DFT-LDA predicts that MnFeAlAs (manganese iron aluminum arsenide) [P21] (remark: doubtful: it includes the strain energy of another functional's geometry) has an E_f of -0.27 eV/atom.
r2SCAN+D3(BJ)-ATM predicts that YScSi2O7 [C2] (biaxially strained by +1.2% in the (001) plane) has a calculated minimum direct band gap of 5.362 eV.
PBE+D3(BJ) gives GeC3 [Pmm2] a density of 3.859 g/cc, a mean nearest-neighbour (NN) spacing of 1.539 Å, a lattice parameter along the a axis of 2.802 Å, a b-axis length of 6.567 Å, a lattice parameter c of 5.082 Å and a mean bond length between the Ge site and its 3 nearest neighbours of 1.831 Å.
AM05 gives Ta3FeS6 (tantalum iron sulfide) [P6322] (-1.5% strain applied along the [0001] axis) a net magnetic moment μ of 0.01 Bohr magnetons per atom.
Experiment gives unstrained Se (hexagonal (grey, metallic), P3121) a static permittivity of 8.5 (at 3.3 cm wavelength). PBE+D3(BJ) gives Se [P3121] (biaxially strained by +4.5% in the (0001) plane) (remark: doubtful) an ε(0) of 17.2.
PET-OMat-S (machine-learned potential) predicts that SiGe [R-3m] (biaxially strained by +1% in the (10-10) plane) has an atomic volume of 22.3 Å³/atom.
DFT-LDA predicts that GeSi2 [C2/m] (under uniaxial strain of +3% in the [100] direction, other dimensions fixed) (remark: doubtful: the gap is so narrow that the bands may be inverted) has a conduction-band effective mass of 0.21 mₑ.
Measurements on MgZnO2 (alloy, P63mc) find a band gap of 4.5 eV (film). HSE06@PBE gives MgZnO2 [C2/m] a calculated minimum direct band gap of 4.221 eV.
When TaFe2 (P63/mmc) is measured, the formation enthalpy is -57.8 kJ/mol, or -0.2 eV/atom. SevenNet-0 (machine-learned potential) predicts that TaFe2 [Fd-3m] has an E_f of -0.26 eV/atom.
r²SCAN gives CuAu-ordered InGaSb2 [P-4m2] a frequency of the lowest Γ-point optical mode (negative values denote imaginary frequencies) of 41.87 cm-1.
MACE-MPA-0+D3(BJ) (machine-learned potential) predicts that AgLiCl2 [R-3m] has an atomic volume of 18.6 Å³/atom.
GGA-PBE gives Ga3AlP2Sb2 [I212121] (remark: doubtful: the gap is so narrow that the bands may be inverted) a directionally averaged hole effective mass (harmonic mean) of 0.080 mₑ.